Q: What does r²SCAN+U give for C1 Cu1 Na3 O7 P1 [P2_1/m]?
A: The density is 3.21 g/cm³ and the energy above competing phases is -18 meV/atom.

Task: estimate the r2SCAN meta-GGA result for Pt1 Sn1 Zr1 [F-43m].
Answer: density 10.36 g/cm³, energy above competing phases -266 meV/atom and cohesive energy 6.00 eV/atom

Task: estimate the r2SCAN meta-GGA result for the (102) surface of ZrWN2 [P4/mmm].
Answer: work function 4.10 eV

Q: What does r²SCAN+U give for the (103) surface plane of Fe1 La1 O4 Sr1 [I4mm]?
A: The surface energy is 1.22 J/m².

Q: What does diffusion Monte Carlo on cohesion (with LDA's fixed nodes) give for B3 O6 Sc1 [C2]?
A: The cohesive energy by diffusion Monte Carlo is 6.82 eV per atom.

Experiment gives Fe2 O7 Ti2 (phase not stated) an optical gap of 2.5 eV.
Task: estimate the r²SCAN+U result for Fe2 O7 Ti2 [C2/m].
Answer: calculated band gap 2.66 eV

Q: What does rev-vdW-DF2 give for Bi3 In1 S6 [R3m]?
A: The formation energy is -0.44 eV per atom.

Q: What does r²SCAN+U+rVV10 give for alpha-iron(II) sulfate?
A: The net magnetic moment is 0.00 μB per atom.

Task: estimate the r²SCAN+rVV10 result for the (102) surface plane of Ba2 Se3 Zn1 [Pnma].
Answer: surface energy 0.67 J/m²

Task: estimate the r2SCAN meta-GGA result for Co3 Fe2 Mn1 [P4/mmm].
Answer: bulk modulus 206 GPa

Q: What does r2SCAN meta-GGA give for Co5 Fe2 Si1 [P4/mmm]?
A: The volume is 11.1 Å³ per atom.

Task: estimate the r2SCAN meta-GGA result for Bi2 O9 Si3 [P6_3/m].
Answer: density 5.56 g/cm³, energy above competing phases 3 meV/atom and cohesive energy 5.60 eV/atom

In the lab, CeO2 (Fm-3m) shows a smallest direct gap of 3.37 eV (fluorite, powder, diffuse reflectance).
Q: What does HSE06 hybrid DFT give for cubic cerium dioxide?
A: The calculated least direct gap is 3.67 eV.

Q: What does r2SCAN meta-GGA give for the (112) surface plane of ordered Sr0.5Ca0.5Pb3 [P4/mmm]?
A: The work function is 3.46 eV.

Measurements on CaAuP (P63/mmc) find a volume of 20.47 Å³/atom (diffraction).
Task: estimate the r2SCAN meta-GGA result for CaAuP [P63/mmc].
Answer: volume 20.8 Å³ per atom

Task: estimate the r2SCAN meta-GGA result for Co1 Fe6 Ge1 [R-3m].
Answer: net magnetic moment 2.15 μB per atom

When AlTaO4 (Pbcn) is measured, the volume is 10.06 Å³/atom (diffraction).
Task: estimate the r2SCAN meta-GGA result for alumotantite (aluminium tantalate).
Answer: volume 10.0 Å³ per atom

Q: What does r²SCAN+rVV10 give for the (101) surface plane of gibbsite aluminium hydroxide [P2_1/c]?
A: The surface energy is 0.62 J/m².

Task: estimate the r2SCAN meta-GGA result for tricopper silicide [P6_3/mmc].
Answer: shear modulus 64 GPa and Young's modulus 169 GPa

Q: What does r2SCAN meta-GGA give for Au1 Eu2 Ga4 Pd3 [P4mm]?
A: The calculated band gap is 0.00 eV.

Q: What does DFT-LDA give for Ag7 Na6 [R-3m] (compare: mixture)?
A: The volume in LDA is 20.13 Å³ per atom and the formation energy in LDA is -0.044 eV per atom.

Task: estimate the r²SCAN+rVV10 result for the (101) surface plane of magnesium chloride diammoniate [Imma] (remark: perhaps lowered by a distortion).
Answer: surface energy 0.27 J/m²

Task: estimate the r²SCAN+rVV10 result for the (100) surface plane of wurtz-stannite AgCd2GaS4.
Answer: surface energy 0.56 J/m²

Task: estimate the r2SCAN meta-GGA result for the (010) surface plane of Ca2 Ge1 Pt2 [Fdd2].
Answer: surface energy 1.07 J/m²

Task: estimate the r2SCAN meta-GGA result for Pd5 Se4 [P2_1/c].
Answer: density 8.32 g/cm³, energy above competing phases 31 meV/atom, cohesive energy 3.73 eV/atom and states at Fermi level 0.39 per eV per atom

Task: estimate the r2SCAN meta-GGA result for Al1 C2 Ta3 [P6_3/mmc].
Answer: formation energy -0.65 eV per atom

Task: estimate the r²SCAN+rVV10 result for the (111) surface of POBr3 [Pnma].
Answer: surface energy 0.12 J/m²

Task: estimate the r2SCAN meta-GGA result for cubic perovskite rubidium calcium hydride.
Answer: bulk modulus 26 GPa

Task: estimate the r2SCAN meta-GGA result for Cd1 Ir2 La2 [C2/c].
Answer: formation energy -0.69 eV per atom

Task: estimate the HSE06 hybrid DFT result for sodalite-type tetracalcium trialuminate.
Answer: calculated band gap 5.56 eV

Q: What does r2SCAN meta-GGA give for L10 MnPd?
A: The shear modulus is 73 GPa and the Young's modulus is 188 GPa.

Task: estimate the r2SCAN meta-GGA result for Co2 Ga2 Ge1 [P-3m1].
Answer: formation energy -0.15 eV per atom